First-principles data

When Bi12SiO20 (I23) is measured, the band gap is 3.25 eV (single crystal, spectroscopic ellipsometry). Within LC-ωPBE, sillenite bismuth silicon oxide (on the r2SCAN structure) is found to have a calculated E_gap of 8.40 eV.
Within r2SCAN+D4, lead hafnate (PbHfO3) in Pbam is found to have an isotropic modulus of rigidity of 80.6 GPa, a polycrystalline elastic modulus E of 203 GPa, an aggregate Poisson's ratio of 0.257, a c11 of 209 GPa, a c12 of 91.7 GPa and a c13 of 66.2 GPa.
When BPO4 (I-4) is measured, a = 4.334 Å (high-cristobalite type). Within AM05, cristobalite-like boron phosphate is found to have a cell length a of 4.417 Å and a length of lattice vector c of 6.680 Å.
In the lab, MnCO3 (R-3c) shows a = 4.768, c = 15.635 Å (rhodochrosite, single crystal, X-ray diffraction). Within B3LYP, rhodochrosite (manganese carbonate) in R-3c is found to have a cell length a of 4.807 Å and a length of lattice vector c of 15.878 Å.
Within r2SCAN+D4, LiYbW2O8 in P2/c is found to have a cell length a of 4.954 Å, a b-axis length of 5.833 Å, a length of lattice vector c of 10.805 Å and a unit cell parameter beta of 114.63 degrees.
Within CAM-B3LYP, Cs2AgVS4 in Fddd (on the r2SCAN+rVV10 structure) is found to have a calculated E_gap of 5.20 eV.
Mn3Ta2O8 in I41/a was studied in rVV10 (remark: in its own antiferromagnetic order), where its total magnetic moment per atom equals 0.00 μ_B/atom.
hexagonal yttrium orthoaluminate in P63/mmc was studied in LDA, where its calculated E_g (direct) equals 4.13 eV.
As measured, Cr3Ga (Pm-3n) has a formation enthalpy of -47.2 kJ/mol, or -0.1223 eV/atom (powder, 298 K, direct synthesis calorimetry). A15 Cr3Ga in Pm-3n was studied in OFR2, where its E_f equals -0.01 eV/atom.
In the lab, AuSe (C2/m) shows a = 8.355, b = 3.663, c = 6.262 Å (X-ray diffraction, on the paper's own axes). gold monoselenide (AuSe) in C2/m was studied in BLYP (remark: it relaxed far from the starting structure), where its cell length a equals 21.360 Å, its b-axis length equals 3.808 Å, its length of lattice vector c equals 6.672 Å and its unit cell parameter beta equals 95.08 degrees.
rutile zinc fluoride in P42/mnm was studied in r²SCAN (remark: the highest polar mode's), where its transverse optical phonon frequency at the Γ point equals 388 cm^-1.
When Rb3Ta2AsS11 (Cc) is measured, the optical gap is 2.21 eV (powder, electronic absorption spectroscopy). Rb3Ta2AsS11 in Cc was studied in PBE0, where its calculated E_g (direct) equals 3.64 eV.
As measured, CsIO3 (R3m) has a = 6.605, c = 8.087 Å (296 K, diffraction). Within GGA-PBEsol, cesium iodate (CsIO3) in R3m is found to have a cell length a of 6.517 Å and a length of lattice vector c of 8.021 Å.
Within GGA-PBE, LaAu in Pnma is found to have an E_f of -0.83 eV/atom.
When Rb3Sb2Br9 (P-3m1) is measured, the optical gap is 2.48 eV. Rb3Sb2Br9 in P-3m1 (on the r2SCAN+rVV10 structure) was studied in HSE, where its calculated E_g (direct) equals 2.33 eV.
Measurements on NaB3O5 (P21/c) find a formation enthalpy of -2299.1 kJ/mol (monoclinic, 298 K). sodium triborate (NaB3O5) in P21/c was studied in PET-MAD (a learned potential that was trained on r2SCAN), at its own relaxed structure and not DFT's, where its E_f equals -2.57 eV/atom.
In the lab, CuV2S4 (Fd-3m) shows a = 9.824 Å (spinel). thiospinel CuV2S4 was studied in optB88-vdW, where its cell length a equals 9.847 Å.
As measured, KV2O4(IO3)3 (Ima2) has a = 14.136, b = 10.201, c = 8.064 Å (293 K, diffraction, on the paper's own axes). Within GGA-PBE, KV2O4(IO3)3 in Ima2 is found to have a cell length a of 13.895 Å, a b-axis length of 10.642 Å and a length of lattice vector c of 8.241 Å.
Experiment gives GdMnO3 (Pnma) a = 5.318, b = 5.866, c = 7.431 Å (orthorhombic distorted perovskite (Pbnm), single crystal, Pbnm setting, on the paper's own axes). Within revPBE+D3, orthorhombic gadolinium manganite is found to have a cell length a of 5.650 Å, a b-axis length of 7.611 Å and a length of lattice vector c of 5.319 Å.
Experiment gives Sn3N4 (Fd-3m) a bulk modulus of 149 GPa (γ, spinel, equation of state). Within r2SCAN+D4, spinel Sn3N4 in Fd-3m is found to have a bulk modulus B_0 of 192 GPa.
In the lab, FeNi3 (Pm-3m) shows a saturation moment per atom of 1.183 μB (magnetic induction). Within PBE+D3, L12 FeNi3 is found to have a total magnetic moment per atom of 1.20 μ_B/atom.
Experiment gives FePS3 (C2/m) a volume of 19.73 Å³/atom (diffraction). Within AM05, iron phosphorus trisulfide (FePS3) in C2/m (remark: it relaxed far from the starting structure) is found to have a cell volume per atom of 29.7 Å³/atom.
cesium bismuth bromide perovskite was studied in PBE+D3, where its E_f equals -1.28 eV/atom.
In experiments on Zn2SiO4 (R-3), the band gap is 5.4 eV (willemite). Within r2SCAN0, willemite (zinc silicate) is found to have a calculated E_g (direct) of 5.98 eV.
Within revPBE, Mg48Si34O85(OH)62 in Pm is found to have a cell length a of 7.620 Å, a b-axis length of 9.410 Å, a length of lattice vector c of 44.265 Å and a unit cell parameter beta of 91.51 degrees.
In experiments on FeSO4 (Pnma), the volume is 11.81 Å³/atom (293 K, diffraction). FeSO4 in Pnma was studied in revPBE, where its cell volume per atom equals 12.9 Å³/atom.
Experimentally, YS (Fm-3m) has a C44 of 30 GPa. rock-salt YS in Fm-3m was studied in revPBE, where its c33 equals 214 GPa, its c44 equals 22.1 GPa and its c66 equals 22.1 GPa.
In experiments on CaO (Fm-3m), the longitudinal speed of sound is 8.12 km/s (rock salt, polycrystal), the transverse speed of sound is 4.88 km/s (rock salt, polycrystal) and the Debye temperature is 674.9 K (rock salt, 298 K, from elastic constants, Hill average, pulse ultrasonics). rock-salt calcium oxide was studied in optB88-vdW, where its sound velocity, longitudinal equals 8.09 km s⁻¹, its transverse sound velocity v_t equals 4.87 km s⁻¹ and its Debye temperature equals 669 K.
Measurements on MnPSe3 (R-3) find an ordered moment of 4.666 μB (layered rhombohedral, powder, for Mn, 15 K, neutron magnetic PDF). Within GGA-PBE, MnPSe3 in R-3 is found to have a μ_spin(Mn) of 4.21 Bohr magnetons.
Measurements on AuI (P42/ncm) find a = 4.35, c = 13.73 Å (tetragonal, powder). Within vdW-DF3-opt2, AuI in P42/ncm is found to have a cell length a of 4.258 Å and a length of lattice vector c of 13.999 Å.
Within PBE0, Au2HfAl in Fm-3m is found to have an E_f of -0.53 eV/atom.
When Re (P63/mmc) is measured, the shear modulus is 180.44 GPa (hcp (A3)), the Young's modulus is 461 GPa (hcp), the Poisson's ratio is 0.296 (hcp), the C11 is 612.5 GPa (single crystal, 300 K), the C12 is 273 GPa (hexagonal, single crystal, 298 K) and the C13 is 207.8 GPa (hexagonal, single crystal, 298 K). hcp Re in P63/mmc was studied in r2SCAN+D4, where its isotropic modulus of rigidity equals 183 GPa, its polycrystalline elastic modulus E equals 476 GPa, its aggregate Poisson's ratio equals 0.301, its c11 equals 664 GPa, its c12 equals 303 GPa and its c13 equals 233 GPa.